{"compound": "Sc2BiSbO8", "space_group": "#65", "method": "PBE0-1/3", "calculated smallest direct gap [eV]": 3.558}
{"compound": "Ga2TeSSe", "space_group": "#9", "method": "SevenNet-l3i5 (machine-learned potential)", "formation energy [eV/atom]": -0.50}
{"compound": "W-Mo compound W5Mo4", "space_group": "#139", "system": "-1% (100) biaxial strain", "method": "PET-OMAD-S (machine-learned potential)", "energy relative to the unstrained cell [meV/atom]": 4.416, "mean in-plane stress, positive in tension [GPa]": -4.616}
{"compound": "NaLiZrF6", "space_group": "P312", "method": "PET-MAD-S 1.6 (machine-learned potential)", "formation energy [eV/atom]": -3.65}
{"compound": "SnHgS2 (tin mercury sulfide)", "space_group": "#156", "system": "under uniaxial strain of +1% in the [11-20] direction", "method": "HSE06", "remark": "doubtful: two programs disagree under PBEsol", "calculated band gap [eV]": 0.51}
{"compound": "SBr", "space_group": "#41", "method": "r2SCAN+rVV10", "remark": "doubtful: it relaxed to a cell whose proportions differ from the given one's by over 8%", "volume [Å³/atom]": 28.5, "lab value": "volume 30.02 Å³/atom (diffraction)"}
{"compound": "Ir-Mg-In compound Ir4Mg3In5", "space_group": "#215", "method": "HISS", "volume [Å³/atom]": 20.6}
{"compound": "ZnGeTe2", "space_group": "#160", "method": "r2SCAN+rVV10", "formation energy [eV/atom]": -0.22}
{"compound": "K2ThI5Br", "space_group": "#8", "method": "LAK", "remark": "doubtful: it includes the strain energy of another functional's geometry", "energy of mixing from K2ThI6 and K2ThBr6 in the P-31m structure [meV/atom]": 0.337}
{"compound": "InScCu2O2Te2", "space_group": "#99", "method": "MS2", "density of states within about 0.2 eV of the Fermi level [states/eV per atom]": 0.242}
{"compound": "Sc2SiTe", "space_group": "#166", "system": "+2% (10-10) biaxial strain", "method": "HSE06", "calculated band gap [eV]": 0.00}
{"compound": "InGa4P5", "space_group": "R3m", "system": "+2% uniaxial strain along [0001]", "method": "r2SCAN", "mean transverse strain [%]": -0.362}
{"compound": "TaMoN2 (tantalum molybdenum nitride)", "space_group": "#31", "method": "r2SCAN", "formation energy [eV/atom]": -0.57}
{"compound": "ordered Mg0.25Hg0.75Se0.25S0.25Te0.5", "space_group": "#6", "method": "MACE-MPA-0 (machine-learned potential)", "shear modulus (Hill average) [GPa]": 13.58, "Young's modulus (Hill average) [GPa]": 36.37, "Poisson's ratio (Hill average)": 0.339, "longitudinal speed of sound in a polycrystal [km/s]": 2.957, "transverse speed of sound in a polycrystal [km/s]": 1.459, "elastic Debye temperature [K]": 153.2}
{"compound": "In3Al2N5", "space_group": "I-4m2", "method": "HSE06", "calculated smallest direct gap [eV]": 1.552, "lab value": "Al0.40In0.60N (alloy, P63mc): optical gap 2.3 eV (film, 298 K, apparent gap, high residual carrier concentration, optical transmittance)"}
{"compound": "Sc3AlGeO8", "space_group": "#8", "method": "r2SCAN", "hole mass (harmonic mean over directions) [m_e]": 2.057}
{"compound": "Y-Al compound YAl2", "space_group": "#191", "system": "+1% (0001) biaxial strain", "method": "r2SCAN", "density of states within about 0.2 eV of the Fermi level [states/eV per atom]": 0.390, "mean Fermi velocity [10⁵ m/s]": 6.205, "mean in-plane stress, positive in tension [GPa]": 1.468}
{"compound": "SrZn2F6 (strontium zinc fluoride)", "space_group": "#162", "system": "under uniaxial strain of +1% in the [1-100] direction", "method": "PBEsol", "energy relative to the unstrained cell [meV/atom]": 0.255, "uniaxial stress, positive in tension [GPa]": 0.581}
{"compound": "PtTe (platinum telluride)", "space_group": "#166", "system": "under uniaxial strain of -2.4% in the [1-100] direction", "method": "rVV10", "lowest optical phonon at the zone centre (negative if imaginary) [cm⁻¹]": 80.63}
{"compound": "Ni2SiO4 spinel", "system": "-1.6% (110) biaxial strain", "method": "Hartree-Fock", "volume [Å³/atom]": 9.4, "lab value": "unstrained Ni2SiO4 (Fd-3m): volume 9.30 Å³/atom (296 K, diffraction)"}
{"compound": "La-Zr-Bi compound LaZrBi", "space_group": "#129", "method": "MACE-MPA-0 (machine-learned potential)", "formation energy [eV/atom]": -0.59}
{"compound": "Hf-Cu compound HfCu2", "space_group": "#191", "system": "+1.5% (0001) biaxial strain", "method": "HSE06", "remark": "without LO-TO splitting", "highest zone-center phonon frequency [cm-1]": 209}
{"compound": "BeHg3S2Te2", "space_group": "#160", "system": "at the lattice parameters of BeCd3S2Te2", "method": "HSE06", "calculated band gap [eV]": 0.00}
{"compound": "HgCd2STe2", "space_group": "#8", "method": "PBEsol", "remark": "without LO-TO splitting", "highest zone-center phonon frequency [cm-1]": 258}
{"compound": "chalcopyrite CuInTe2", "system": "-1.5% (110) biaxial strain", "method": "r2SCAN", "lowest optical phonon at the zone centre (negative if imaginary) [cm⁻¹]": 49.53}
{"compound": "rhombohedral Sb", "space_group": "#166", "method": "HSE06", "volume [Å³/atom]": 30.9, "lab value": "volume 30.20 Å³/atom (diffraction)"}
{"compound": "AgSb", "space_group": "Amm2", "method": "r2SCAN+SOC", "remark": "doubtful: it includes the strain energy of another functional's geometry", "formation energy [eV/atom]": 0.23}
{"compound": "CsBeAs (cesium beryllium arsenide)", "space_group": "#194", "method": "PBEsol", "longitudinal speed of sound in a polycrystal [km/s]": 4.085, "transverse speed of sound in a polycrystal [km/s]": 2.497, "elastic Debye temperature [K]": 278.9}
{"compound": "BeHg2TeSe2", "space_group": "#36", "method": "LDA", "remark": "doubtful: it includes the strain energy of another functional's geometry", "formation energy [eV/atom]": -0.28}
{"compound": "Pd5Hf", "space_group": "Cmmm", "method": "r2SCAN", "formation energy [eV/atom]": -0.65}
{"compound": "YBiS2Se", "space_group": "#10", "method": "HSE06+D3(BJ)", "bulk modulus [GPa]": 42}
{"compound": "Sn3ZnSeTe3", "space_group": "Amm2", "method": "PET-MAD-S 1.6 (machine-learned potential)", "formation energy [eV/atom]": -0.32}